Calculations on InAl3AsSb3 [Cm] with PBEsol (remark: without LO-TO splitting) yield a highest Γ-point phonon frequency of 343 1/cm.
Calculations on Ge2Si3C3 [Pm] with PET-OMat-S (machine-learned potential) (remark: without LO-TO splitting) yield a highest Γ-point phonon frequency of 868 1/cm.
Calculations on GaAsSSe3 [P1] (in the InAsSSe3 lattice) with PBEsol (remark: without LO-TO splitting) yield a highest Γ-point phonon frequency of 365 1/cm.
Calculations on Al2NP [R3m] ((0001) biaxial strain, ε = -3%) with PBEsol (remark: without LO-TO splitting) yield a highest Γ-point phonon frequency of 644 1/cm.
Calculations on NaAgC2 [P4/mmm] with PBEsol (remark: without LO-TO splitting) yield a highest Γ-point phonon frequency of 2000 1/cm. In experiments on NaAgC2 (P4/mmm), the highest zone-centre phonon is 1965 cm⁻¹ (powder, Raman).
Calculations on Pb2Sn2SeTe3 [R3m] (+1% equibiaxial strain in (0001), other strain components zero) with MACE-MPA-0 (machine-learned potential) (remark: without LO-TO splitting) yield a highest Γ-point phonon frequency of 148 1/cm.
Calculations on CsNa2LaI6 [R3] with PBEsol (remark: without LO-TO splitting) yield a highest Γ-point phonon frequency of 153 1/cm.
Calculations on Sr5Se4Te [Immm] (uniaxial strain ∥ [001]: +2.4%) with PBEsol (remark: without LO-TO splitting) yield a highest Γ-point phonon frequency of 173 1/cm.
Calculations on Ni3B [R-3c] with r2SCAN (remark: without LO-TO splitting) yield a highest Γ-point phonon frequency of 683 1/cm.
With r2SCAN, we obtain for γ′-Ni4N ((001) biaxial strain, ε = -1.6%) (remark: without LO-TO splitting) a highest Γ-point phonon frequency of 657 1/cm.
With PBEsol, we obtain for CdHg2Zn2Te5 [I-4m2] (remark: without LO-TO splitting) a highest Γ-point phonon frequency of 179 1/cm.
With PBEsol, we obtain for Cd2Zn5Se7 [R3m] (remark: without LO-TO splitting) a highest Γ-point phonon frequency of 238 1/cm.